{"compound": "cubic CoGe₂", "space_group": "Fm-3m, No. 225", "method": "DFT (LDA)", "average volume per atom [Å³/atom]": 14.2}
{"compound": "tetragonal BaHgAsH", "space_group": "P4/nmm, No. 129", "method": "DFT-r2SCAN", "average volume per atom [Å³/atom]": 23.1}
{"compound": "triclinic W₃Te₂S₄", "space_group": "P1, No. 1", "method": "r2SCAN+rVV10", "average volume per atom [Å³/atom]": 21.0}
{"compound": "rhombohedral RuCuAl₄", "space_group": "R-3m, No. 166", "method": "DFT (LDA)", "average volume per atom [Å³/atom]": 15.9}
{"compound": "Ti6Mo2CuNi3", "space_group": "I4mm", "method": "r2SCAN+rVV10", "average volume per atom [Å³/atom]": 14.2}
{"compound": "hexagonal TaTiVN₃", "space_group": "P-6, No. 174", "method": "BEEF-vdW", "average volume per atom [Å³/atom]": 10.6}
{"compound": "tetragonal MgZnO₂", "space_group": "I4₁/amd, No. 141", "system": "at 7.5 gigapascals", "method": "DFT-r2SCAN", "average volume per atom [Å³/atom]": 9.2}
{"compound": "orthorhombic Sn₂Mg₂S₃Se", "space_group": "Pmm2, No. 25", "method": "PET-MAD-S 1.6 (machine-learned potential)", "average volume per atom [Å³/atom]": 28.7}
{"compound": "orthorhombic KLiI₂", "space_group": "Cmcm, No. 63", "method": "PET-MAD-S 1.6 (machine-learned potential)", "average volume per atom [Å³/atom]": 37.4}
{"compound": "Li2LuYSe4", "space_group": "P2/m", "method": "PET-MAD-S 1.6 (machine-learned potential)", "average volume per atom [Å³/atom]": 22.6}
{"compound": "hexagonal WRu₃Co₂", "space_group": "P-6m2, No. 187", "method": "rMS-RPBEl", "average volume per atom [Å³/atom]": 13.1}
{"compound": "ZrAuIn", "space_group": "P63/mmc", "method": "DFT-PBEsol", "average volume per atom [Å³/atom]": 20.0}
{"compound": "monoclinic Sr₃CaO₈", "space_group": "P2, No. 3", "method": "SevenNet-0 (machine-learned potential)", "average volume per atom [Å³/atom]": 14.8}
{"compound": "Na2Al2S3Se", "space_group": "C2", "method": "MACE-MPA-0+D3(BJ) (machine-learned potential)", "average volume per atom [Å³/atom]": 22.5}
{"compound": "hexagonal BaZn₅", "space_group": "P6/mmm, No. 191", "method": "PET-OMat-S (machine-learned potential)", "average volume per atom [Å³/atom]": 22.0}
{"compound": "Fr2WOCl5", "space_group": "I4mm", "system": "+3% biaxial strain in the (001) plane", "method": "DFT-r2SCAN", "average volume per atom [Å³/atom]": 32.5}
{"compound": "Ga3AsSb2", "space_group": "P3m1", "system": "at 2 GPa", "method": "GAM", "average volume per atom [Å³/atom]": 28.1}
{"compound": "orthorhombic MoRu₃Al₂", "space_group": "Cmmm, No. 65", "method": "HSEsol", "average volume per atom [Å³/atom]": 13.4}
{"compound": "tetragonal CaRhAl₅", "space_group": "P4/mmm, No. 123", "method": "DFT-r2SCAN", "average volume per atom [Å³/atom]": 18.1}
{"compound": "tetragonal VTa₂B₂", "space_group": "P4/mbm, No. 127", "method": "DFT (LDA)", "average volume per atom [Å³/atom]": 11.3}
{"compound": "trigonal RbAgPtF₆", "space_group": "P312, No. 149", "method": "DFT-r2SCAN", "average volume per atom [Å³/atom]": 19.3}
{"compound": "monoclinic LiC₂S₂", "space_group": "C2/m, No. 12", "method": "MACE-MPA-0 (machine-learned potential)", "average volume per atom [Å³/atom]": 19.7}
{"compound": "tetragonal Fr₄Na₄Te₃Se", "space_group": "I4mm, No. 107", "system": "+2% [110] uniaxial strain", "method": "DFT-PBEsol", "average volume per atom [Å³/atom]": 38.9}
{"compound": "rhombohedral YInS₂", "space_group": "R-3m, No. 166", "method": "TM", "average volume per atom [Å³/atom]": 25.0}
{"compound": "Au2InSi3", "space_group": "P-4m2", "method": "DFT-PBEsol", "average volume per atom [Å³/atom]": 19.3}
{"compound": "triclinic Li₂Ca₂BrCl₅", "space_group": "P1, No. 1", "method": "DFT-PBEsol", "average volume per atom [Å³/atom]": 23.4}
{"compound": "tetragonal LaRu₂Si₂B", "space_group": "P4/mmm, No. 123", "method": "BEEF-vdW", "average volume per atom [Å³/atom]": 15.8}
{"compound": "cassiterite (SnO₂)", "system": "(100)-plane biaxial strain: +1.5%", "lab value": "unstrained SnO2 (P42/mnm): volume = 11.91 Å³/atom (diffraction)", "method": "rigid-ion Morse (force field)", "average volume per atom [Å³/atom]": 12.1}
{"compound": "orthorhombic PbHg₂ZnTe₃S", "space_group": "Pmm2, No. 25", "method": "DFT-r2SCAN", "average volume per atom [Å³/atom]": 33.7}
{"compound": "NaNb3O8", "space_group": "C2/c", "lab value": "NaNb3O8 (Pmmn): volume = 14.05 Å³/atom (diffraction)", "method": "DFT-r2SCAN", "average volume per atom [Å³/atom]": 12.2}
{"compound": "ScInGa2N4", "space_group": "I-4", "method": "mBEEF", "average volume per atom [Å³/atom]": 13.2}
{"compound": "Ba2In3Si", "space_group": "Amm2", "method": "DFT-r2SCAN", "average volume per atom [Å³/atom]": 33.6}